Simulation summary

Al2In2GaP3As2 [Pm, #6]
functional: LDA
remark: doubtful: it includes the strain energy of another functional's geometry
formation enthalpy: -0.35 eV atom⁻¹

PtNiGeSi [Pmn21]
functional: r2SCAN
formation enthalpy: -0.47 eV atom⁻¹

α-SnS, two-dimensional (2D) nanosheet, thickness 1 layer
functional: PET-OMat-S (machine-learned potential)
remark: doubtful: it includes the strain energy of another functional's geometry
formation enthalpy: -0.43 eV atom⁻¹

GeS2 [Fdd2]
functional: PBE
formation enthalpy: -0.33 eV atom⁻¹
experiment: GeS2 (P21/c): formation enthalpy = -125 kJ/mol (at 298 K, by fluorine bomb calorimetry)

Sn4SeS7 [P3m1, #156], two-dimensional (2D) nanosheet, thickness 1 layer
functional: PBE+D3(BJ)
formation enthalpy: -0.44 eV atom⁻¹

RuPb2 [P4_2/mnm, #136]
functional: PBEsol
formation enthalpy: 0.31 eV atom⁻¹

β-LiGaO2
functional: r2SCAN
formation enthalpy: -2.25 eV atom⁻¹

L12 NbZn3
functional: PBEsol
remark: doubtful: it includes the strain energy of another functional's geometry
formation enthalpy: -0.16 eV atom⁻¹

Y2TaNbO8 [P1]
functional: PBEsol
formation enthalpy: -3.27 eV atom⁻¹

BiSbS3 [C2/m, #12]
functional: optB86b-vdW
remark: doubtful: it includes the strain energy of another functional's geometry
formation enthalpy: -0.38 eV atom⁻¹

Hf4SeS3Te4 [P3m1, #156]
functional: LDA
remark: doubtful: it includes the strain energy of another functional's geometry
formation enthalpy: -1.20 eV atom⁻¹

Ca2TiNbO6 [P4/mmm, #123]
functional: PBE
remark: doubtful: it includes the strain energy of another functional's geometry
formation enthalpy: -2.94 eV atom⁻¹

NaLiCu2O2 [Immm, #71]
functional: MACE-MPA-0 (machine-learned potential)
formation enthalpy: -1.15 eV atom⁻¹

In2GaAl3P6 [P31m, #157]
functional: PBE
formation enthalpy: -0.44 eV atom⁻¹

BaSrHfTiO6 [Pmm2, #25]
functional: PBE
remark: doubtful: it includes the strain energy of another functional's geometry
formation enthalpy: -3.25 eV atom⁻¹

VSi3C4 [P3m1, #156]
functional: MACE-MPA-0 (machine-learned potential)
formation enthalpy: -0.15 eV atom⁻¹

Pt4AlTlP3I3 [P3m1]
functional: PET-OMAD-S (machine-learned potential)
formation enthalpy: -0.29 eV atom⁻¹

Ga3PAs2 [Imm2]
functional: PBE+D3
remark: doubtful: it includes the strain energy of another functional's geometry
formation enthalpy: -0.38 eV atom⁻¹

Mg6Te5Se [P31m, #157]
functional: PBE
formation enthalpy: -0.94 eV atom⁻¹

BiVS2Se2 [Pm], sheet, 1 layer
functional: LDA
remark: doubtful: it includes the strain energy of another functional's geometry
formation enthalpy: -0.40 eV atom⁻¹

Nb4TaN5 [Amm2]
functional: r2SCAN
remark: doubtful: it includes the strain energy of another functional's geometry
formation enthalpy: -1.38 eV atom⁻¹

IrCoSi2 [P2_1, #4]
functional: revPBE
remark: doubtful: it includes the strain energy of another functional's geometry
formation enthalpy: -0.54 eV atom⁻¹

LaIn3 [Pm-3m, #221]
functional: SevenNet-l3i5 (machine-learned potential)
formation enthalpy: -0.51 eV atom⁻¹
experiment: formation enthalpy = -209 kJ/mol (AuCu3 type, 298 K, calorimetry)

ScSbSe2Te [R3m, #160]
functional: SCAN
remark: doubtful: it includes the strain energy of another functional's geometry
formation enthalpy: -0.99 eV atom⁻¹

Sn2SeO3 [R-3m]
functional: r2SCAN
formation enthalpy: -1.33 eV atom⁻¹

GeO2 [P63/mmc]
functional: SCAN
remark: doubtful: it includes the strain energy of another functional's geometry
formation enthalpy: -1.58 eV atom⁻¹
experiment: GeO2 (P3121): formation enthalpy = -550 kJ/mol (298 K, thermochemical tables)

GaAl5Sb6 [Pm, #6]
functional: SevenNet-l3i5 (machine-learned potential)
formation enthalpy: -0.17 eV atom⁻¹

c-BP
functional: PBEsol
formation enthalpy: -0.44 eV atom⁻¹
experiment: formation enthalpy = -115 kJ/mol, or -0.598 eV per atom (give or take 0.024, from β-rhombohedral boron and white phosphorus, at 298 K, by fluorine combustion calorimetry)

BeZnSe2 [P3m1]
functional: PBE
formation enthalpy: -0.70 eV atom⁻¹

CdHg2Zn5S8 [Pm]
functional: PBE
remark: doubtful: it includes the strain energy of another functional's geometry
formation enthalpy: -0.59 eV atom⁻¹

MoTe2 [P2_1/m, #11], two-dimensional (2D) nanosheet, thickness 1 layer
functional: PBE+rVV10L
remark: doubtful: it includes the strain energy of another functional's geometry
formation enthalpy: -0.17 eV atom⁻¹

GaAl5Sb5As [Pmm2]
functional: PET-MAD-S 1.6 (machine-learned potential)
formation enthalpy: -0.30 eV atom⁻¹